DFT results

monoclinic GeSi2O6 [C2], under biaxial strain of -2.25% in the (100) plane, other dimensions fixed by HSE06@PBE => calculated energy band gap 6.36 eV
beta-PbF2 by HSE06@PBE => calculated energy band gap 5.68 eV; vs experiment: band gap 5.84 eV (298 K, reflectance)
monoclinic LiInBr2I2 [P2/m], (100) biaxial strain, ε = -1% by DFT (LDA) => calculated energy band gap 1.22 eV
hexagonal Ti4ZnGaC2 [P-6m2] by DFT-PBEsol => calculated energy band gap 0.00 eV
Cu2MgSiO4 [P-3m1], at 9 GPa by DFT (LDA) => calculated energy band gap 0.00 eV
hexagonal ZrMoS4 [P-6m2] by DFT-r2SCAN => calculated energy band gap 0.00 eV
half-Heusler ScNiSb by DFT-PBE => calculated energy band gap 0.26 eV; vs experiment: band gap 0.38 eV (Arrhenius fit of resistivity)
orthorhombic Cd2ZnS2Se [Imm2], (010) biaxial strain, ε = -1.6% by DFT (LDA) => calculated energy band gap 0.75 eV
trigonal ScAl2N3 [P3m1], (0001) biaxial strain, ε = +1% by revTPSS => calculated energy band gap 2.78 eV
SnS, sheet by DFT-r2SCAN => calculated energy band gap 1.91 eV
tetragonal SnSi3 [P-4m2] by GW (G0W0 from PBE) => calculated energy band gap 0.60 eV
orthorhombic Cs2Au2I3Cl3 [Fmm2], +2.4% strain along the [001] axis, no transverse cell relaxation by HSE06@PBE => calculated energy band gap 1.04 eV
cubic Pb2FeTaO6 [Fm-3m] by r2SCAN0 => calculated energy band gap 4.23 eV
trigonal W3MoS4Te4 [P3m1] by PBE+D3(BJ) => calculated energy band gap 0.43 eV
alpha-cristobalite-like CO2 [P41212], -3.6% biaxial strain in the (001) plane by DFT-PBEsol => calculated energy band gap 6.55 eV
beta-quartz BeF2 by HSE06@PBE => calculated energy band gap 10.28 eV
CaIrO3-type Ga2O3 [Cmcm] by DFT-PBEsol => calculated energy band gap 1.44 eV; vs experiment: Ga2O3 (C2/m): band gap 4.8 eV (approximate)
orthorhombic Sn3Ge3N8 [Imm2] by SCAN => calculated energy band gap 0.79 eV
tetragonal Cu4TiS4 [I-42m], external pressure of 20 GPa by HSE03 => calculated energy band gap 2.19 eV
monoclinic Bi4O3S3 [C2] by PBE+D3(BJ) => calculated energy band gap 0.60 eV
monoclinic CoPtPd2Si4 [Pm], under uniaxial strain of +2% in the [010] direction by DFT-PBE => calculated energy band gap 0.00 eV
B2 YZn [Pm-3m], +2% biaxial strain in the (111) plane, other dimensions held by DFT-PBEsol => calculated energy band gap 0.00 eV; vs experiment: unstrained YZn (Pm-3m): band gap 0 eV (a metal, no gap)
orthorhombic In2AlAsSb2 [Imm2], external pressure of 1.5 GPa by DFT-PBE => calculated energy band gap 0.00 eV
HgZnSTe [P3m1] by DFT (LDA) => calculated energy band gap 0.00 eV